Calculated properties

CaBe3 in P63/mmc by r2SCAN => ρ<sub>calc</sub> 1.741 g/cc, mean NN distance 2.364 Å, unit-cell edge length a 6.353 Å, c-axis lattice parameter 3.663 Å, average distance from Be to its 12 nearest neighbors 2.651 Å, average distance from Ca to its 12 nearest neighbors 3.140 Å
beta-PtO2 in Pnnm, -1.5% uniaxial strain along [001] by r2SCAN => lowest zone-center optical phonon frequency (negative if imaginary) 176.6 cm⁻¹
Cd<sub>2</sub>Y<sub>6</sub>Ga<sub>3</sub>Si in I4mm, #107 by SevenNet-l3i5 (machine-learned potential) (remark: without LO-TO splitting) => highest Γ-point phonon frequency 204 cm⁻¹
TiIr in Cmmm, #65, (001) in-plane biaxial strain of +0.75% by r2SCAN => volume per atom 15.0 Å³ per atom; vs experiment: unstrained TiIr (P4/mmm): volume 15.21 Å³/atom (diffraction)
magnesium indium selenide in I422, #97 by r²SCAN+D3(BJ) => formation energy -0.67 eV/atom
Cd3In3P3Se2S in Cm by r2SCAN => largest normal-mode wavenumber at the simulation cell's Brillouin-zone center 341.7 cm⁻¹, ΔH<sub>mix</sub> relative to CdInPS (R3m) and CdInPSe (R3m) -0.071 meV per atom
NiMgGa in Amm2, #38 by HSE06 => volume per atom 16.3 Å³ per atom
Mn<sub>3</sub>CoB<sub>2</sub> in Fmm2, #42 by r²SCAN+rVV10 (remark: doubtful: the cell and its end members may not have kept one structure) => ΔH<sub>mix</sub> relative to Mn<sub>2</sub>B (I4/mcm) and Co<sub>2</sub>B (I4/mcm) -77.53 meV per atom
Cs2NaInBr6 in Fm-3m by r²SCAN+D3(BJ) => largest normal-mode wavenumber at the simulation cell's Brillouin-zone center 186.3 cm⁻¹
ZrTaFeAl<sub>3</sub> in R3m, #160 by HSE06 => calculated band gap E<sub>g</sub> 0.00 eV
Pb<sub>2</sub>Zn<sub>2</sub>Se<sub>3</sub>Te in R3m, #160 by PBEsol => volume per atom 30.6 Å³ per atom
ZrSHCl in R3m, +1.2% uniaxial strain along [1-100] by PET-OMat-S+D3(BJ) (machine-learned potential) => volume per atom 16.7 Å³ per atom
Ba<sub>4</sub>BiAsO<sub>8</sub> in Cmmm, #65, uniaxial strain ε = +1.5% along [100] by PBEsol => calculated band gap E<sub>g</sub> 1.37 eV
ZrV2Mo3 in P2/m by PBEsol => density of states within about 0.4 eV of the Fermi energy 1.023 states/eV per atom, largest normal-mode wavenumber at the simulation cell's Brillouin-zone center 279.6 cm⁻¹
arsenopyrite-type iridium dinitride, (010) plane strained biaxially by +2.4%, remaining dimensions unchanged by HISS => calculated smallest valence-to-conduction band gap at the same k-point 2.051 eV, E<sub>strain</sub> 33.71 meV per atom, ⟨σ<sub>∥</sub>⟩ (tension positive) 23.82 GPa
Sc<sub>2</sub>In<sub>2</sub>S in R-3m, #166 by HSE06 => single-crystal elastic constant C33 156.6 GPa, single-crystal elastic constant C44 19.98 GPa, Voigt-Reuss-Hill Poisson ratio ν<sub>VRH</sub> 0.315, longitudinal sound velocity v<sub>l</sub> (polycrystalline) 4.555 km/s, polycrystalline shear wave velocity 2.367 km/s, Debye temperature from elastic constants 279.4 K